Calculated properties

Formula	Symmetry	System	experiment	Method	Remark	Result
Ti8CN7	Cmmm	(001) in-plane biaxial strain of +2%	-	r²SCAN	-	first-shell Ti bond distance (max.) 2.197 Å; εzz (z normal to the (001) plane) -0.830 %
ordered In0.25Ga0.75Se	P3m1	-	-	HSE06@PBE	-	theoretical E_gap 1.23 eV
LiAgO	I4/mmm	starting from the I-4m2 structure	-	GGA-PBEsol	-	theoretical E_gap 1.10 eV
CdMg4S4Te	R3m	-	-	PET-OMat-S (machine-learned potential)	-	bulk modulus 48 GPa
Hg3S2Te	P3m1	-	-	LDA	-	mean atomic volume 27.6 Å3/atom
Co3Sn3Si	Cm	-	-	r²SCAN	-	shortest Co nearest-neighbour distance 2.266 Å; first-shell Co bond distance (max.) 2.999 Å
VCoSi	F-43m	-	-	MACE-MPA-0 (machine-learned potential)	-	Hill shear modulus 73.23 GPa; Hill-averaged Young's modulus 195.0 GPa; second-order elastic constant C11 286.5 GPa; second-order elastic constant C12 146.4 GPa; second-order elastic constant C44 75.44 GPa; isotropic Poisson ratio (VRH) 0.332
ZnSnO3	R32	-	ZnSnO3 (phase not stated): band gap 3.5 eV (1e+20 carriers per cm³)	GW (G₀W₀@PBE)	-	theoretical E_gap 2.38 eV
KScSn2O6	P4/mmm	-	-	GGA-PBE	-	mean atomic volume 13.2 Å3/atom
Ga4PN3	P-43m	-	-	LDA	without LO-TO splitting	ω_max(Γ) 568 cm⁻¹
ordered Sn0.5Si0.5O2	F-43m	-	-	rSCAN	-	theoretical Eg^dir 3.618 eV
zinc-blende CdTe	-	(001) in-plane biaxial strain of -2%	unstrained CdTe (F-43m): volume 34.01 Å³/atom (diffraction)	r²SCAN	-	mean atomic volume 34.5 Å3/atom
B2 AlPd	Pm-3m	under uniaxial strain of -0.8% in the [110] direction	-	r²SCAN	-	mean density of states in a window of roughly ±0.2 eV centred on EF 0.296 states/eV per atom
ordered Sn0.25Si0.75	P-4m2	(001) in-plane biaxial strain of +3%	-	GW (G₀W₀@LDA)	-	theoretical E_gap 0.52 eV
Al7N2P3As2	Imm2	lattice parameters set to Ga7N2P3As2 values	-	GGA-PBEsol	-	mean NN distance 2.226 Å; mean first-shell distance ⟨R⟩ for the Al site 2.244 Å
ordered In0.75Ga0.25N	P3m1	-	-	r2SCAN+rVV10	-	mean atomic volume 14.4 Å3/atom
HfZrSi4	Amm2	-	-	MACE-MPA-0 (machine-learned potential)	without LO-TO splitting	ω_max(Γ) 407 cm⁻¹
NiPt	R-3m	(0001) in-plane biaxial strain of +1%	unstrained NiPt (disordered, Fm-3m): saturation moment per atom 0.25 μB (disordered, vibrating sample magnetometer)	GGA-PBE	-	total magnetic moment per atom 0.50 μ_B/atom
BiCl	C2/m	-	-	HSE06@PBE	-	theoretical E_gap 0.87 eV
ordered GaAs0.4Sb0.6	R3m	under uniaxial strain of -1.5% in the [0001] direction	-	r2SCAN+D3(BJ)	-	strain energy 2.318 meV atom⁻¹; uniaxial stress (tension positive) -1.799 GPa
ordered Ge0.8Sn0.2Se	R-3m	-	-	GGA-PBE	-	ΔHf -0.25 eV/atom
CrAl3O6	R3	-	-	r²SCAN	-	largest on-site spin moment 2.880 μB
ScAlN2	P3m1	-	-	GGA-PBE	-	density 4.149 g cm⁻³; mean NN distance 2.135 Å; lattice parameter along the a axis 3.052 Å; c-axis lattice parameter 14.88 Å; average Al-site bond length (6 nearest neighbors) 2.102 Å
Pd4InGe	P-6m2	-	-	PET-MAD-S 1.6 (machine-learned potential)	-	ΔHf -0.44 eV/atom
Mg2AsBr	R3m	-	-	r²SCAN	without LO-TO splitting	ω_max(Γ) 350 cm⁻¹
MgCd2Se3	P21	under uniaxial strain of +1% in the [010] direction	-	r²SCAN	-	first-shell Cd bond distance (max.) 2.664 Å; mean transverse strain ε_trans -0.349 %
Hf3Zr4C2N5	I4mm	(001) in-plane biaxial strain of +1.6%	-	PET-MAD-S 1.6 (machine-learned potential)	-	strain energy 9.862 meV atom⁻¹; average of the two in-plane principal stresses (tension taken as positive) 7.809 GPa
Ta3Nb3Sn2	Pmm2	+2% uniaxial strain along [100]	-	r²SCAN	-	mean density of states in a window of roughly ±0.2 eV centred on EF 1.121 states/eV per atom
ordered W0.5Mo0.5Al5	P312	-	-	PET-OMAD-S (machine-learned potential)	-	second-order elastic constant C44 103.4 GPa
MgPbO2	P4mm	-	-	MS2	-	effective mass of electrons 0.31 m_0
RuCo2Ni2Si10	R3m	(0001) in-plane biaxial strain of +1.2%	-	GGA-PBEsol	-	εzz (z normal to the (0001) plane) -1.146 %
WMo3Se3Te5	Pm	(001) in-plane biaxial strain of -3%	-	GGA-PBE	-	mean density of states in a window of roughly ±0.4 eV centred on EF 0.309 states/eV per atom